First-principles data

formula & symmetry & system & functional & remark & result & lab value \\
\hline
PbSi5C6 & P-4m2 & - & DFT-PBEsol & - & elastic constant C33 329.0 GPa; elastic constant C44 175.3 GPa; Poisson's ratio (Hill average) 0.201; longitudinal speed of sound in a polycrystal 8.794 km/s; transverse speed of sound in a polycrystal 5.381 km/s; elastic Debye temperature 785.7 K & - \\
MoCuAl$_2$ & P4/mmm & - & DFT-PBEsol & - & formation energy -0.2 eV/atom & - \\
Zr$_5$Mo & C2/m & ε$_{biax}$ = +2.4% in the (001) plane & DFT-PBEsol & - & computed band gap 0.0 eV & - \\
ScAlSi & I4$_1$md & - & r2SCAN+SOC & - & formation energy -0.5 eV/atom & - \\
tetragonal sodium bismuth fluoride & P4/mmm & - & DFT-PBEsol & doubtful; without LO-TO splitting & highest zone-center phonon frequency 370 cm-1 & - \\
wolframite-type magnesium tungstate & - & +1.6% biaxial (001) strain at constant perpendicular cell length & DFT-r2SCAN & - & computed band gap 3.8 eV & unstrained MgWO4 (wolframite, monoclinic, P2/c): band gap = 4.06 eV \\
CsRb3I8 & Cm & - & DD-RSH-CAM+SOC & - & computed band gap 2.0 eV & - \\
InGa$_3$N$_3$As & Cm & - & PET-OMAD-S (machine-learned potential) & - & shear modulus (Hill average) 57.17 GPa; Young's modulus (Hill average) 148.7 GPa; Poisson's ratio (Hill average) 0.300; Vickers hardness (empirical estimate) 8.632 GPa; longitudinal speed of sound in a polycrystal 5.659 km/s; transverse speed of sound in a polycrystal 3.023 km/s & - \\
BaSeO4 & I41/amd & - & DFT-PBEsol & without LO-TO splitting & highest zone-center phonon frequency 839 cm-1 & - \\
BaNiF6 & R-3m & -1% uniaxial strain along [1-100] & optB88-vdW & - & energy relative to the unstrained cell 0.438 meV/atom; uniaxial stress, positive in tension -0.994 GPa & - \\
CsHf$_2$N$_3$ & P$\bar{3}$m1 & - & DFT-PBEsol & - & lowest optical phonon at the zone centre (negative if imaginary) 48.39 cm⁻¹; mean electronic relative permittivity 8.047; mean lattice thermal conductivity at 300 K 9.606 W/(m K); lattice thermal conductivity across the c axis at 300 K 12.21 W/(m K); lattice thermal conductivity along the c axis at 300 K 4.401 W/(m K); mean lattice thermal conductivity at 300 K with a single isotope of each element 9.640 W/(m K) & - \\
Mg$_2$PdGa$_3$ & Pmm2 & - & DFT-PBEsol & without LO-TO splitting & highest zone-center phonon frequency 251 cm-1 & - \\
MgScPtCu & F$\bar{4}$3m & - & DFT-PBEsol & - & formation energy -0.7 eV/atom & - \\
HfTa$_3$CN$_3$ & Pm$\bar{3}$m & - & DFT-r2SCAN & - & Poisson's ratio (Hill average) 0.287; longitudinal speed of sound in a polycrystal 6.149 km/s; transverse speed of sound in a polycrystal 3.362 km/s; elastic Debye temperature 502.3 K & - \\
BaSn$_2$ & Imma & - & DFT-PBEsol & - & volume 32 Å³/atom & BaSn2 (P-3m1): volume = 34.65 Å³/atom (293 K, diffraction) \\
RhPt & P4/nmm & - & DFT-r2SCAN & - & density 16.99 g/cm³; mean distance to the nearest neighbour 2.688 Å; lattice constant a 2.733 Å; lattice constant c 7.799 Å; mean distance from the Rh site to its 12 nearest neighbours 2.710 Å & - \\